Ba2MgC6O6N6 (space group R-3)
functional: r²SCAN
volume: 11 Å³ per atom
lab value: volume = 11.37 Å³/atom (153 K, diffraction)

monoclinic lanthanum stannate (space group P2₁/c)
functional: r²SCAN
volume: 15 Å³ per atom

orthorhombic RaCaO₂ (space group Pnma)
functional: r²SCAN
volume: 19 Å³ per atom

NaGaGe₂O₆ pyroxene
functional: r2SCAN+rVV10
volume: 11 Å³ per atom
lab value: volume = 11.46 Å³/atom (293 K, diffraction)

rhombohedral trinickel tellurate (space group R3)
functional: r2SCAN+U
volume: 10 Å³ per atom
lab value: volume = 10.37 Å³/atom (292 K, diffraction)

monoclinic BYF (space group C2/m)
functional: r2SCAN+rVV10
volume: 14 Å³ per atom

tetragonal Gd₂Mo₂O₇ (space group I4₁/a)
functional: r2SCAN+U
volume: 13 Å³ per atom

tetragonal MgRhGe (space group P4/nmm)
functional: r²SCAN
volume: 17 Å³ per atom

tetragonal La₅In₃ (space group I4/mcm)
functional: r2SCAN+rVV10
volume: 32 Å³ per atom

Cs2HgTe (space group Fm-3m)
functional: r2SCANh
volume: 46 Å³ per atom

LaNi2Cu2Al (space group Cmmm)
functional: r²SCAN
volume: 15 Å³ per atom

monoclinic Sc₃Te₂Se₂ (space group C2/m)
functional: r²SCAN
volume: 25 Å³ per atom

triclinic Mg₂₄Al₁₅SbN₃₂ (space group P1), no spin
functional: r2SCANh
volume: 11 Å³ per atom

ZrTe4 (space group P4/mcc)
functional: r²SCAN
volume: 33 Å³ per atom

orthorhombic Sr₂Rh₂Cu (space group Immm)
functional: r²SCAN
volume: 22 Å³ per atom

cubic CdRh₂O₄ (space group Fd-3m)
functional: r2SCAN+U
volume: 12 Å³ per atom

orthorhombic Ca₃Pd₂Ga₉ (space group Immm)
functional: r²SCAN
volume: 18 Å³ per atom

MgSi64 (space group P-43m), no spin
functional: r²SCAN
volume: 20 Å³ per atom

Sr7AgRu8F48 (space group P-1)
functional: r²SCAN
volume: 13 Å³ per atom

K2MgF4 (space group I4/mmm)
functional: r²SCAN
volume: 15 Å³ per atom

PtSe4 (space group P21/c)
functional: rev-vdW-DF2
volume: 22 Å³ per atom

rhombohedral lithium nitrate (space group R-3c), no spin
functional: r2SCANh
volume: 9 Å³ per atom

Zr₃AlC₂ MAX phase
functional: r²SCAN
volume: 16 Å³ per atom

tetragonal Cr₂VO₆ (space group P4₂/mnm)
functional: r²SCAN
volume: 10 Å³ per atom

tetragonal TiGeSe (space group P4/nmm)
functional: r²SCAN
volume: 17 Å³ per atom

orthorhombic K₂ZnTiO₄ (space group Pca2₁)
functional: r²SCAN
volume: 16 Å³ per atom

monoclinic Ca₃CoRhO₆ (space group C2/c)
functional: r2SCAN+U
volume: 12 Å³ per atom

Nb2PdTe6 (space group P-31m), no spin
functional: r2SCAN+rVV10
volume: 27 Å³ per atom

rhombohedral In₃₁SbO₄₈ (space group R3), no spin
functional: r2SCANh
volume: 13 Å³ per atom

tetragonal CdZn₇Sn₈As₁₆ (space group I-4)
functional: HSEsol
volume: 25 Å³ per atom

monoclinic Bi₇Cu₁₆NbO₃₂ (space group C2)
functional: r2SCAN+U
volume: 11 Å³ per atom

tetragonal CuMg₂AlSe₄ (space group I-4)
functional: HSE
volume: 24 Å³ per atom